Computed values

r2SCAN meta-GGA predicts that CaFH3Y (space group R3m) has a V/N of 13 Å^3/atom.

HSE06 hybrid DFT gives Be2HgS3 (space group Cmc2_1) a net magnetic moment μ of 0.0 μ_B/atom.

DFT (PBE) predicts that B4Mn3 (space group Immm) has a density ρ of 6.21 g/cc, an energy relative to the most stable decomposition products of 36 meV per atom, a crystal binding energy relative to isolated atoms of 5.65 eV atom⁻¹ and a D(EF) of 0.37 per eV per atom. In experiments on it, the density is 5.98 g/cm³ (orthorhombic, theoretical density).

r2SCAN+rVV10 predicts that Zr2Ni2GaSb (space group P-4m2) has an electron effective mass in the lightest direction of 0.48 mₑ, an electron effective mass in the heaviest direction of 9.90 mₑ, a DOS effective mass of electrons mde of 1.56 mₑ, a splitting between the lowest and next conduction bands at the conduction band minimum of 1.35 eV, a minimum interband spacing to the next-higher band over near-edge electron states of 0.66 eV and a minimum eigenvalue of the hole effective-mass tensor of 0.18 mₑ.

r2SCAN+rVV10 predicts that H6Na2NiTi (space group P4mm) has a V/N of 9 Å^3/atom.

r2SCAN+rVV10 gives AlMg2SbTe2 (space group Imm2) a formation energy of -0.7 eV atom⁻¹.

DD-r2SCANH with spin-orbit coupling gives ZnGa2TiN4 (space group P21) a calculated electronic band gap of 4.2 eV.

r2SCAN meta-GGA gives LiDyTi2O6 (space group R3) a density ρ of 5.51 g/cc and an energy relative to the most stable decomposition products of 70 meV per atom.

r2SCAN+D4, averaged at 300 K gives CdSb2S3I2 (space group C2/m) a direction-averaged hole mass of 0.79 mₑ.

DFT (PBEsol) predicts that Si8BAs (space group P1) (compare: mixture) has a V0 (PBEsol) of 18.41 Å^3/atom and an E_f (PBEsol) of -0.003 eV atom⁻¹.

PBE with independent particles and HSE06's gap, where absorption reaches 1 per μm predicts that AsKLi2 (space group Pmmn) (gap: HSE06, wavelength: 589, thickness: 500) has an E(α = 1 μm⁻¹) of 1.47 eV.

DFT (PBE) predicts that AuGeHK (space group P3m1) has a net magnetic moment μ of 0.0 μ_B/atom.

r2SCAN+rVV10 gives AlO4V (space group Cmcm) an energy relative to the most stable decomposition products of 10 meV per atom.

r2SCAN+D4 predicts that β-HfIN has a density ρ of 8.46 g/cc and an energy relative to the most stable decomposition products of 53 meV per atom.

r2SCAN meta-GGA gives Ca2MoO6Pb (space group Pc) an energy relative to the most stable decomposition products of 46 meV per atom.

r2SCAN meta-GGA gives FeO3Pb (space group I4mm) a maximum on-site magnetic moment of 3.51 μ_B and a saturation magnetization of 0.00 T. As measured, FeO3Pb (charge-ordered orthorhombic perovskite superstructure, Cmcm) has an ordered moment of 3.8 μB (for Fe, 2 K, neutron powder diffraction).